Compound & Space group & Case & Theory & Volume [Å3/atom] & measured \\
\hline
Hg3Au2Ir3Te6 & Cmcm & - & r2SCAN & 25.0 & - \\
Ga2Nb11O18 & P-1 & - & r2SCAN & 13.0 & - \\
YCrO4 (yttrium chromate(V)) & I41/amd & - & HSE06 & 13.1 & volume = 13.17 Å³/atom (diffraction) \\
TmMg2 & I4/mmm & - & r2SCAN & 25.1 & - \\
CsInSe2 & P2/m & no spin & r2SCAN+rVV10 & 36.0 & - \\
Ba5CuAs3 & P63/mcm & - & vdW-DF-cx & 32.8 & - \\
TlBi5B10O24 & Pc & - & HSE06+D3 & 11.4 & - \\
AcBi12Sc11O36 & P1 & - & r2SCANh & 13.9 & - \\
GeS (germanium monosulfide) & Pm & - & r2SCAN+rVV10 & 21.0 & GeS (Pnma): volume = 20.48 Å³/atom (diffraction) \\
MnAl12 & Im-3 & - & r2SCAN & 15.9 & - \\
YWN3 & R-3c & no spin & r2SCAN & 11.9 & - \\
B6TeO12 & R-3 & - & r2SCAN & 12.2 & - \\
Ti3Au2B4 & P-3m1 & - & r2SCAN & 11.5 & - \\
Mg2WMo5S8 & P1 & - & r2SCAN+rVV10 & 17.5 & - \\
Cd3Si2Se6 & P-31c & - & r2SCAN+rVV10 & 24.2 & - \\
WSi2N4 & P63/mmc & - & r2SCAN+rVV10 & 10.4 & - \\
Sr2NiNbO6 & I4/m & - & r2SCAN & 12.0 & - \\
NaCu5S3 & P6322 & - & r2SCAN & 16.1 & - \\
Cs3SbSe3 & P213 & - & r2SCAN+rVV10 & 42.0 & volume = 42.44 Å³/atom (diffraction) \\
Pt15RuS16 & I-4 & - & r2SCAN & 17.2 & - \\
Cr4ZrN5 & I4/m & - & r2SCAN & 9.7 & - \\
Cr3Mn13Si6 & P4mm & - & r2SCAN & 12.7 & - \\
LiCuSi2B12 & C2/m & - & r2SCAN & 8.8 & - \\
Ba2CaH2O2 & I4/mmm & - & HSE06 & 19.4 & - \\